Crystal  Symmetry  System  Functional  Remark  Result  experiment
hexagonal Zn3Pd2Sc  P6/mmm, #191  -  PBEsol  -  volume 15.7 Å³/atom  -
TlGeP  P3m1  -  r2SCAN+SOC  -  density of states within about 0.2 eV of the Fermi level 0.025 states/eV per atom  -
Sr2Cd3O5  Immm  on the lattice of Sr2Zn3O5  PBEsol  -  density of states within about 0.2 eV of the Fermi level 0.129 states/eV per atom  -
orthorhombic WTaHf2C4  Cmmm, #65  -  WC  -  calculated band gap 0.00 eV  -
Ca2AgIn  Fm-3m  -  HSE06  -  elastic constant C44 32.66 GPa; Poisson's ratio (Hill average) 0.281; longitudinal speed of sound in a polycrystal 3.652 km/s; transverse speed of sound in a polycrystal 2.017 km/s; elastic Debye temperature 221.6 K  -
monoclinic SnNa2K2O4  C2/m, #12  -  HSE06  without LO-TO splitting  top optical phonon 534 cm-1  -
tetragonal BeBa3N2Se  P4/mmm, #123  -  PBEsol  without LO-TO splitting  top optical phonon 1115 cm-1  -
monoclinic In2Al2ZnCdO8  Cm, #8  -  HSE06  -  calculated band gap 3.00 eV  -
orthorhombic lanthanum tantalate  -  biaxially strained by +3% in the (100) plane  PET-MAD-S 1.6 (machine-learned potential)  without LO-TO splitting  top optical phonon 782 cm-1  unstrained LaTaO4 (P21/c): highest zone-centre phonon = 832 cm⁻¹ (polycrystal, 97.5% dense, infrared reflectivity fit)
orthorhombic PtIr2Hf  Cmmm, #65  -  SevenNet-0 (machine-learned potential)  -  highest zone-centre vibration of the computed cell 144.2 cm⁻¹  -
TiMo2NbC2  Pm  -  PBEsol  -  bulk modulus 240 GPa  -
AlBAs2  R3m  -1% biaxial strain in the (0001) plane  TPSS  -  volume 18.3 Å³/atom  -
monoclinic NaH2I  P21/m, #11  -  PBEsol+D3  -  mean electron mass 0.54 m_e  -
Ca3Sc2O7  I4/mmm  -  r²SCAN  -  density 3.291 g/cm³; mean distance to the nearest neighbour 2.135 Å; lattice constant a 4.054 Å; lattice constant c 19.78 Å; mean distance from the Ca site to its first shell of neighbours 2.752 Å  -
SrMgCdN2  I4mm  -  HSE06  -  energy of formation -0.09 eV/atom  -
orthorhombic HgCu2GeS2Te2  Fmm2, #42  biaxially strained by -1.6% in the (010) plane  PET-OMat-S (machine-learned potential)  -  lowest optical phonon at the zone centre (negative if imaginary) 23.34 cm⁻¹  -
MoB  I41/amd  +0.75% shear strain between [110] and [001]  HSE06  -  calculated band gap 0.00 eV  unstrained MoB (α, I41/amd): band gap = 0 eV (metallic, no gap)
tetragonal CoTa4Si  I422, #97  +1.6% [110] uniaxial strain  WC  -  density of states within about 0.2 eV of the Fermi level 0.921 states/eV per atom  -
CSi3  R-3m  -  MACE-MPA-0 (machine-learned potential)  -  volume 14.7 Å³/atom  -
La2AgAl7  P4mm  -  PBEsol  -  phonon-limited resistivity at 300 K 38.9 μΩ cm  -
CaBi2S2O2  Cm  -  SevenNet-0 (machine-learned potential)  -  volume 25.4 Å³/atom  -
IrCu3  I4/mmm  -  PET-MAD-S 1.6 (machine-learned potential)  without LO-TO splitting  top optical phonon 241 cm-1  -
B5As2P3  R3m  -  r²SCAN  -  density 3.954 g/cm³; mean distance to the nearest neighbour 1.984 Å; lattice constant a 3.279 Å; lattice constant c 40.16 Å; mean distance from the B site to its 4 nearest neighbours 2.008 Å  -
orthorhombic GeAsSe  Pnna, #52  (001) plane strained biaxially by +3%, remaining dimensions unchanged  rVV10  -  mean in-plane stress, positive in tension 2.444 GPa  -